Computed values

Crystal; Space group; Case; Functional; Remark; Cell volume per atom [Å³/atom]; experimental value
TiTe3; P4/mmm; -2% biaxial strain in the (110) plane; SevenNet-l3i5 (machine-learned potential); -; 27; -
CrPd12; Im-3, #204; -; PBEsol; not the ground state; 15; -
PtNi4Al5; P4/m; -3% biaxial strain in the (001) plane; EAM (force field); doubtful: it relaxed to a cell whose proportions differ from the given one's by over 8%; 13; -
Sc2Pd2Pb; P4/mbm, #127; -; r2SCAN; -; 19; -
CaAuAs; P-6m2, #187; uniaxially strained by +1.2% along [1-100]; MS-PBEl; -; 23; -
Hg2Cd4S3Se3; P3m1, #156; +0.8% isotropic strain within the (0001) plane; PET-MAD-S 1.6 (machine-learned potential); -; 28; -
Cu2ZnSi2; C2/m, #12; -; r2SCAN; -; 15; -
Pt2NiZn; I4/mmm, #139; ferromagnetic (110) sheets with alternating magnetization; r2SCAN; -; 14; -
HfRu2Cu; P4/mmm, #123; at p = 12 GPa; rSCAN; -; 14; -
RuBi2; C2/m; -; r2SCAN; -; 26; -
Mn3Co2Ni7; Pmmm, #47; uniaxially strained by -0.75% along [100]; PBEsol; -; 11; -
delta-AuSn; P6_3/mmc, #194; -; AM05; -; 23; volume 22.35 Å³/atom (diffraction)
In2Al3As3P2; Imm2, #44; -; r2SCAN; -; 24; -
Bi3Se3O2; I4/mmm; at 4 GPa; rev-vdW-DF2; -; 22; -
SbGa2Al4P7; Imm2, #44; -; r2SCAN; -; 22; -
K2SiH6; Fm-3m; -; PET-MAD-S 1.6 (machine-learned potential); -; 13; -